Q: What does r²SCAN give for Hf2GeSiO8 in Cmm2?
A: The unit-cell parameter a is 6.412 Å, the unit-cell parameter b is 6.456 Å, the length of lattice vector c is 6.036 Å, the volumetric mass density is 7.785 g/cm³, the nearest-neighbor distance averaged over all atoms is 1.870 Å and the shortest O nearest-neighbour distance is 1.787 Å.

Task: estimate the r2SCAN+rVV10 result for Li2TaNbO6 in C2/m.
Answer: calculated smallest direct gap 4.165 eV

Task: estimate the PBEsol result for NaCl-type VH (remark: doubtful: the cell is unstable against strain in DFT).
Answer: c11 199.8 GPa, c12 222.8 GPa and c44 -28.51 GPa

Q: What does PBEsol give for westerveldite (FeAs) (remark: not the ground state)?
A: The volumetric mass density is 8.448 g/cm³, the nearest-neighbor distance averaged over all atoms is 2.294 Å, the unit-cell parameter a is 5.341 Å, the unit-cell parameter b is 3.252 Å, the length of lattice vector c is 5.919 Å and the min. NN distance for Fe is 2.294 Å.
When it is measured, the density is 7.83 g/cm³ (298 K) and a = 5.44, b = 3.371, c = 6.026 Å (diffraction, on the paper's own axes).

Q: What does PBE+D3(BJ) give for HfMo3S8 in P-6m2 (on the lattice of TiMo3S8)?
A: The nearest-neighbor distance averaged over all atoms is 2.421 Å and the average nearest-neighbor distance at the 6-coordinate Hf site is 2.473 Å.

Q: What does PBEsol give for TaO2F in P4/mmm (-3.6% uniaxial strain along [001])?
A: The calculated bandgap energy is 1.47 eV.
Experimentally, unstrained TaO2F (Pm-3m) has an optical gap of 4.1 eV (powder, diffuse reflectance).

Task: estimate the PBE result for HfVAlC in P3m1 (P3m1 order with 50% unlike pairs).
Answer: ΔHf -0.55 eV/atom

Q: What does LDA give for Cd3HgTe4 in P-43m (at 8 GPa)?
A: The V/N is 29.3 A^3/atom.

Q: What does PBE give for HfTi3O8 in P2 (+0.75% biaxial strain in the (001) plane)?
A: The V/N is 11.1 A^3/atom.

Task: estimate the PET-OMat-S (machine-learned potential) result for LaRh3 in R-3m (at 9 GPa).
Answer: V/N 17.4 A^3/atom
When LaRh3 (R-3m) at ambient pressure is measured, the volume is 18.06 Å³/atom (diffraction).

Task: estimate the PBEsol result for C in Fd-3m.
Answer: bulk elastic modulus 454 GPa
Experimentally, it has a bulk modulus of 443 GPa (diamond).

Task: estimate the HSE06 result for CSi3O8 in C2/m.
Answer: calculated smallest direct gap 4.923 eV